{"compound": "Na6Ti2O7", "space_group": "P2/c", "method": "r2SCAN", "calculated density [g/cc]": 2.73, "energy above the convex hull of competing phases [meV/atom]": 24, "cohesive energy of the solid [eV per atom]": 4.81}
{"compound": "SiBCNH₃Cl₅", "space_group": "P2₁/m, no. 11", "method": "r2SCAN", "calculated bandgap [eV]": 5.5}
{"compound": "Na4CrO5", "space_group": "I4", "method": "a test of r²SCAN+U's magnetic order (no splitting calculated)", "remark": "not an altermagnet", "average altermagnetic splitting ⟨ΔE⟩ from HSE06 [eV]": 0.000}
{"compound": "(201̄) P surface", "space_group": "C2/m, no. 12", "method": "r²SCAN+rVV10", "remark": "perhaps lowered by a distortion", "E_surf [J m-2]": 0.1}
{"compound": "Sr₂La₂MgMnO₈", "space_group": "Pmm2, no. 25", "method": "r2SCAN", "remark": "not an altermagnet", "current spin polarization P (maximized over direction) [%]": 0.00, "largest altermagnetic band splitting [eV]": 0.00, "average AM spin splitting [eV]": 0.000}
{"compound": "Na₂Se₂ (sodium selenide)", "space_group": "P6₃/mmc, no. 194", "method": "HSE06", "E_f [eV per atom]": -0.9, "observed": "formation enthalpy -193.9 kJ/mol for NaSe (reaction calorimetry in liquid ammonia)"}
{"compound": "Hf₂CS MAX phase", "method": "r2SCAN", "shear modulus μ [GPa]": 130, "Young's modulus of elasticity [GPa]": 316}
{"compound": "BaIn₄Te₇ (barium indium telluride)", "space_group": "Pmn2₁, no. 31", "method": "the Wannier-Mott model (on r²SCAN's masses and permittivity)", "remark": "by the Wannier-Mott model", "calculated exciton binding energy included in the optical gap [eV]": 0.06}
{"compound": "Gd3MoO7", "space_group": "P212121", "method": "r²SCAN+U", "largest atomic magnetic moment [Bohr magnetons]": 6.86, "volume magnetization μ0M [T]": 0.00, "energy of the lowest non-ferromagnetic order relative to the ferromagnetic state [meV per magnetic atom]": -3}
{"compound": "Cu₂SnSeS₂", "space_group": "Cmc2₁, no. 36", "method": "r2SCAN", "V/N [Å^3/atom]": 21}
{"compound": "Th2Pt4P3", "space_group": "I-4m2", "method": "r2SCAN", "net magnetic moment μ [μ_B/atom]": 0.0}
{"compound": "LiBaF₃ (lithium barium fluoride)", "space_group": "Pm3̄m, no. 221", "method": "the RPA on formation and cohesion (on r²SCAN's orbitals)", "RPA atomization energy per atom [eV per atom]": 4.83, "RPA formation energy [eV per atom]": -3.754}
{"compound": "Co₂Mn₃O₈ (cobalt manganese oxide)", "space_group": "Pmn2₁, no. 31", "method": "PBEsol+DMFT at 600 K", "share of the density of states projected onto magnetic ions at the poorer gap edge in dynamical mean-field theory (0 if there is no gap or a wide band sets it) [%]": 28}
{"compound": "thortveitite-type Mn₂V₂O₇", "method": "derived from the RPA on the spins' coupling (on r²SCAN+U's orbitals)", "remark": "too small to rank the orders", "energy gain of the best antiparallel spin arrangement over parallel alignment in the random phase approximation [meV per magnetic atom]": 1}
{"compound": "CaIn₃ intermetallic", "space_group": "Pm3̄m, no. 221", "system": "(100) slab", "method": "r2SCAN", "E_surf [J m-2]": 0.6}
{"compound": "Ba3SbBO3", "space_group": "P63/mmc", "method": "diffusion Monte Carlo on cohesion (with LDA's fixed nodes, against r²SCAN)", "ΔE_coh (DMC − DFT) [eV per atom]": -0.14}